DFT (r2SCAN) predicts that Ba2Hf2KO9Sb (P-3m1, trigonal) has an optical dielectric constant calculated with r2SCAN of 4.13. DFT (r2SCAN) predicts that Mn6FeOsIr2 (I41md) has a formation energy from the elements of -0.23 eV/atom. DFT (r2SCAN) gives Fe3CoP4 (Pmc21) a mean atomic volume of 11.3 A^3/atom. G0W0@r²SCAN (with r²SCAN's spin-orbit coupling added) gives KIO4 (I41/a) a calculated Eg^dir (G0W0+SOC) of 5.85 eV and a calculated difference between the direct and fundamental band gaps (G0W0+SOC) of 0.00 eV. DFT (r2SCAN) predicts that Na2CdO2 (sodium cadmium oxide) (Pna21, orthorhombic) has a density of 4.46 g/cm^3, an energy above the convex hull of competing phases of 15 meV atom⁻¹ and an energy of cohesion of 3.11 eV/atom. r²SCAN+U predicts that ZnMn2MoO6 (zinc manganese molybdenum oxide) (R3, rhombohedral) has a mean atomic volume of 11.2 A^3/atom. hybrid DFT (HSE06) gives rhombohedral cesium trichlorogermanate (R3m, rhombohedral) a calculated minimum vertical gap between the valence and conduction bands of 2.29 eV. DFT (PBE) gives NaSrP (P63mc) a formation energy from the elements of -0.74 eV/atom. r²SCAN+U+rVV10 predicts that NbVF6 (P-1) has a net magnetic moment μ of 0.50 Bohr magnetons per atom. DFT (PBE) gives C16 NiZr2 (I4/mcm, tetragonal) a K0 of 119 GPa. In the lab, it shows a bulk modulus of 119 GPa (CuAl2 type (C16), extrapolated to 0 K). r²SCAN+rVV10 gives SiP2 (R3) a mean atomic volume of 15.8 A^3/atom. Experimentally, SiP2 (Pa-3) has a volume of 15.28 Å³/atom (diffraction). hybrid DFT (HSE06) gives PbFCl-type europium(II) fluoride bromide (P4/nmm, tetragonal) a calculated band gap of 3.28 eV. DFT (r2SCAN) predicts that Ba2HfZrO6 (barium hafnium zirconium oxide) (R-3m, rhombohedral) has a density of 7.22 g/cm^3, an energy above the convex hull of competing phases of 0 meV atom⁻¹ and an energy of cohesion of 6.94 eV/atom. r²SCAN+rVV10 predicts that CmWO3N (Cc, monoclinic) has a mean atomic volume of 13.3 A^3/atom. DFT (r2SCAN) gives cadmium metasilicate (CdSiO3) (C2/c, monoclinic) a density of 5.14 g/cm^3, an energy above the convex hull of competing phases of 21 meV atom⁻¹ and an energy of cohesion of 5.20 eV/atom. In experiments on CdSiO3 (phase not stated), the density is 4.9 g/cm³. HSEsol predicts that Al2Rb2SSe3 (C2/c, monoclinic) has a formation energy from the elements of -1.35 eV/atom.